Simulation summary

YbThC2H2 (Cm) was studied in DFT (r2SCAN), where its energy above competing phases equals 56 meV/atom and its states at Fermi level equals 0.39 per eV per atom.
Within DFT (PBEsol), AlIn2Mg2Li5 (R-3m, No. 166) is found to have a density of 3.17 g/cm³ and a states at Fermi level of 0.26 per eV per atom.
B2SO6 (Ibam, No. 72) was studied in r2SCAN, of the electrons alone, at long wavelengths, where its birefringence equals 0.072 and its refractive index equals 1.656.
Within r2SCAN, averaged at 300 K, double perovskite InBa2SbO6 is found to have a mean hole mass of 2.07 mₑ.
Within DFT (r2SCAN), Sn4Ir4Sr3 (I-43m, No. 217) is found to have a net magnetic moment of 0.00 μB/atom.
Within DFT (r2SCAN), AlCuSi2As4 (I-4, No. 82) is found to have a volume of 21.1 Å³/atom.
Within DFT (r2SCAN), Cs2Rb2MoO5 (C2) is found to have a density of 4.67 g/cm³ and a cohesive energy of 4.24 eV/atom.
vacancy-ordered double perovskite cesium hafnium chloride was studied in an optimally tuned hybrid with spin-orbit coupling, where its calculated band gap equals 7.44 eV. As measured, Cs2HfCl6 (Fm-3m) has an optical gap of 5.6 eV (powder, photoluminescence excitation maximum of the intrinsic 375 nm emission).
Within DFT (r2SCAN), TiLi2TeO6 (R3, No. 146) is found to have a net magnetic moment of 0.00 μB/atom.
Within r2SCAN+rVV10, monoclinic gallium telluride (remark: without LO-TO splitting) is found to have a highest zone-center phonon frequency of 285 cm-1. In experiments on it, the highest zone-centre phonon is 283.8 cm⁻¹ (monoclinic, angle-resolved polarized Raman).
Within DFT (r2SCAN), Pt2MgSi (P2_1, No. 4) is found to have a volume of 15.3 Å³/atom.
Within DFT (r2SCAN), Li7Sn3 (P21/m) is found to have a share of sunlight that a flat surface absorbs of 52 %, a plasmonic quality −ε1/ε2 at 800 nm of 0.00, a reflectance at 800 nm of 45 %, a transmittance of daylight through a film 10 nm thick of 30 %, a contrast of the reflectance between polarisations at 800 nm of 27 points and a ratio of the second-greatest to the greatest of the three principal plasma energies of 0.92.
Rh7Sc5Pr4O24 (P2_1/c, No. 14) was studied in r2SCAN, of the electrons alone, at long wavelengths, where its refractive index equals 2.809 and its birefringence equals 0.279.
Within DFT (r2SCAN), L21 AlMnAu2 is found to have a net magnetic moment of 1.03 μB/atom. Experimentally, it has a saturation moment per atom of 0.775 μB.
Within DFT (r2SCAN), Na2RbBN2 (I4/mmm, No. 139) is found to have a formation energy of -0.65 eV/atom.
Within anisotropic Eliashberg theory in r2SCAN, PbTl2Sc6Y3C3 (P4/mmm, No. 123) is found to have a superconducting temperature by anisotropic Eliashberg theory in r2SCAN of 0.0 K.
SrZn5 (P6/mmm) was studied in DFT (PBEsol), where its phonon-limited resistivity at 300 K equals 14.7 μΩ cm.
MoNiLi3O5 (P-1, No. 2) was studied in r2SCAN+U, where its largest atomic moment equals 1.66 μB, its magnetisation equals 0.00 T and its lead of parallel spins over the best other order equals -8 meV per magnetic atom.
Ag3P16I3 (Pmn21) was studied in DFT (r2SCAN), where its density-of-states mass of the electrons equals 0.36 mₑ, its electron mass in the lightest direction equals 0.14 mₑ, its electron mass in the heaviest direction equals 0.92 mₑ, its electrons' distance to the next band at their edge equals 0.42 eV, its density-of-states mass of the holes equals 1.06 mₑ and its hole mass in the lightest direction equals 0.13 mₑ.
Within r2SCAN+rVV10, BiBr3 (R-3c) is found to have a calculated least direct gap of 2.24 eV.
mixed-valence perovskite AuCsBr3 was studied in r2SCAN+rVV10, where its calculated Kane energy of the transition across the least direct gap equals 3.35 eV.
Within DFT (PBEsol), GeS (germanium monosulfide) (R3m, No. 160) is found to have a formation energy of -0.28 eV/atom. Experimentally, GeS (Pnma) has a formation enthalpy of -17 kcal/mol (298 K).
Be2Pt3Sr (P6/mmm, No. 191) was studied in anisotropic Eliashberg theory in PBEsol, where its superconducting temperature by anisotropic Eliashberg theory equals 0.0 K.
Within r2SCAN with spin-orbit coupling, Sn3Pt3Nb2 (Imm2, No. 44) is found to have a mean spin splitting at the Fermi level in r2SCAN of 66 meV.